Simulation summary

At the r²SCAN+rVV10 level, cubic K2HfF6 (Fm-3m) shows an E_f of -3.6 eV/atom.

At the PBEsol+U+V level, tetragonal Cs2CoF5 (P4/mmm) (element: Co) shows an average linear-response Hubbard U of 5.53 eV, a mean extended Hubbard parameter V for metal–ligand pairs (linear response) of 1.31 eV and a d character of the VBM (PBEsol+U+V) of 20 %.

According to DFT (r2SCAN), RbFeZnP2 (Cccm) has a magnetization M of 0.0 μ_B/atom.

At the DFT-PBE level, tetragonal NiB (I41/amd) shows a volume of 8 Å3/atom. Measurements on NiB (Cmcm) find a volume of 8.02 Å³/atom (diffraction).

At the DFT (r2SCAN) level, tetragonal KCoFeSe2 (I-4m2) (remark: the magnetic order is undecided) shows a magnetization M of 0.0 μ_B/atom.

According to DFT (r2SCAN), cubic CsRbPd (F-43m) has an E_f of 0.1 eV/atom.

At the DFT (r2SCAN) level, SrBe3O4 (P-62c) shows a volume of 10 Å3/atom. Experiment gives SrBe3O4 (P-62c) a volume of 10.21 Å³/atom (diffraction).

At the DFT (r2SCAN) level, hollandite KRu4O8 shows a largest atom-resolved magnetic moment of 0.80 μB, a magnetization of 0.00 T, a magnitude of the spin polarization at the Fermi level of 0.0 % and an energy gain of the FM state over the most stable alternative spin configuration of -65 meV per magnetic atom.

At the optB86b-vdW level, monoclinic Au3I2Br (C2/m) shows a ρ of 8.02 g/cm^3 and an E_compound − E_competing phases of 59 meV atom⁻¹.

At the DFT (r2SCAN) level, cubic NaScO2 (Fd-3m) shows an E_f of -3.1 eV/atom.

At the r²SCAN+rVV10 level, rhombohedral Rh3Te8 (R-3) shows a dissimilarity of the filled rhodium d states to those of copper of 0.35 eV.

At the r²SCAN+U+rVV10 level, triclinic WCl4 (P-1) shows a degree of spin polarisation of a current flowing in the best direction of 0.0 %, a maximum altermagnetic spin splitting of 0.00 eV and an average AM spin splitting of 0.000 eV.

According to DFT (r2SCAN), trigonal Rb2Tl4O7 (P-31m) has an E_f of -1.0 eV/atom.

According to r²SCAN+rVV10, monoclinic (H3O)AlF4 (P21) has a ρ of 2.41 g/cm^3, an E_compound − E_competing phases of 13 meV atom⁻¹ and a cohesive energy Ec of 4.39 eV/atom.

According to DFT (r2SCAN), BaAg5 (P6/mmm) has a compression modulus of 62 GPa.

At the PBE0 level, orthorhombic Li2CO3 (Cmc21) shows a computed band-gap energy of 8.1 eV. In experiments on Li2CO3 (C2/c), the optical gap is 7.5 eV (roughly, between 7.1 and 7.6 eV by the onset's assumed shape, at 295 K, by reflection electron energy loss spectroscopy).

At the DFT (r2SCAN) level, tetragonal Sc2Ir5AlB2 (P4/mbm) shows a magnetization M of 0.0 μ_B/atom.

At the hybrid DFT (HSE06) level, orthorhombic CsErCdTe3 (Cmcm) (remark: 4f levels left out) shows a computed band-gap energy of 2.3 eV.

According to r²SCAN+rVV10, triclinic Ca2CrCl6 (P-1) has a ρ of 2.63 g/cm^3, an E_compound − E_competing phases of 23 meV atom⁻¹ and a cohesive energy Ec of 4.11 eV/atom.

At the evGW0 from r²SCAN level, hexagonal KZnP (P63/mmc) shows a minimum direct band gap (evGW0) of 2.06 eV.

At the G0W0 with the Bethe-Salpeter equation (from r²SCAN) level, orthorhombic K2Li14Zr3O14 (Immm) shows a computed G0W0+BSE optical gap of 6.21 eV, a G0W0-BSE energy of the first direct exciton of 6.22 eV and a computed exciton binding energy Eb accounted for in the optical band gap of 0.99 eV.

According to hybrid DFT (HSE06), tetragonal Sr3Fe2O5Cl2 (I4/mmm) has a HSE06 band gap of 3.67 eV. Experiment gives it a band gap of 2.2 eV (ellipsometry).

At the r²SCAN+rVV10 level, Zn(OH)F (Pnma) shows a ρ of 4.59 g/cm^3, an E_compound − E_competing phases of 28 meV atom⁻¹ and a cohesive energy Ec of 3.76 eV/atom.

According to DFT-PBEsol, LuFe4Si2 (P42/mnm) has a volume of 13 Å3/atom.

At the r²SCAN+rVV10 level, AgSbP2S6 (P-31c) shows a magnetization M of 0.0 μ_B/atom.

At the DFT-PBE level, cubic EuB3C3 (Pm-3n) shows an E_f of 0.0 eV/atom.

At the r²SCAN+rVV10 level, tetragonal La4Gd2Pb2C (I4/mmm) shows an isochoric thermal pressure coefficient γV at room temperature from r²SCAN of 1.70 MPa/K.

At the r²SCAN+D4 level, orthorhombic SiH2Se (Pnna) shows a ρ of 2.62 g/cm^3 and an E_compound − E_competing phases of -4 meV atom⁻¹.

According to DFT-PBE, tetragonal CsCl (I4/mmm) has a magnetization M of 0.0 μ_B/atom.

According to DFT (r2SCAN), SmSbTe (I4/mmm) has a ρ of 7.50 g/cm^3, an E_compound − E_competing phases of 28 meV atom⁻¹ and a DOS at EF of 0.13 per eV per atom.

According to hybrid DFT (HSE06), ThHfO4 (I41/a) has a computed band-gap energy of 6.5 eV.

At the HSEsol level, CsTl2F3 (Cmcm) shows an E_f of -2.0 eV/atom.